* orthorhombic dicalcium silicide: r2SCAN calculated band gap Eg 0.53 eV [observed: band gap = 0.9 eV (298 K, from conductivity slope or optical absorption edge, not stated which)]
* Ba2AcPaO6 (R-3): r2SCAN+rVV10 magnetic moment per atom 0.00 μB/atom
* Ni3B (Pnma): r2SCAN bulk elastic modulus 251 GPa
* MgWB4 (Immm): r2SCAN ρ 7.93 g/cm^3, ΔE vs. competing phases 14 meV per atom, cohesive energy per atom 6.03 eV/atom, DOS at the Fermi level 0.19 per eV per atom
* mercuric iodide (I-42d): r2SCAN+rVV10 cell volume per atom 40.0 Å^3/atom [observed: HgI2 (P42/nmc): volume = 39.46 Å³/atom (diffraction)]
* SnGeI4 (P2/c): rev-vdW-DF2 cell volume per atom 38.8 Å^3/atom
* Cs2LiVCl6 (Fm-3m): r2SCAN+rVV10 maximum atomic magnetic moment μ_max 1.74 Bohr magnetons, magnetic polarization J 0.00 T, FM stabilisation energy against the most favourable competing order -1 meV per magnetic atom
* CsPbSb (Imm2): r2SCAN+rVV10 ρ 6.27 g/cm^3, ΔE vs. competing phases 16 meV per atom, cohesive energy per atom 2.67 eV/atom